Calculated properties

TiFe (Pm-3m), at 2 GPa / EAM (force field) / volume 13.9 Å³ per atom [measured: TiFe (Pm-3m) at ambient pressure: volume 13.18 Å³/atom (diffraction)]
Zn5S3Se2 (R3m), -1.5% biaxial strain in the (10-10) plane / LDA / volume 19.5 Å³ per atom
ScYO3 (P3m1) / PW91 / volume 12.5 Å³ per atom
CsCdSb (P4/nmm) / WC / volume 35.4 Å³ per atom
ZnZrH6 (R-3m) / PBEsol / volume 6.6 Å³ per atom
HfTiO4 (P-42_1m) / rev-vdW-DF2 / volume 11.4 Å³ per atom
Mg4SeTe3 (I-42m) / PBEsol / volume 31.4 Å³ per atom
hexagonal close-packed Ti / GFN1-xTB (tight binding) / volume 18.3 Å³ per atom [measured: volume 17.66 Å³/atom (diffraction)]
K2TaNbO6 (Fm-3m), under an applied pressure of 2.5 GPa / PET-OMAD-S (machine-learned potential) / volume 12.5 Å³ per atom
LiAsCr4O8 (I-4m2), biaxial ε∥ = +1%, (001) plane / PBEsol / volume 10.4 Å³ per atom
TiPt2Se6 (P-3m1), biaxial ε∥ = -1.2%, (0001) plane / GFN1-xTB (tight binding) / volume 18.5 Å³ per atom
Cu2MnHfS4 (I-42m) / PBEsol (remark: not the ground state) / volume 19.4 Å³ per atom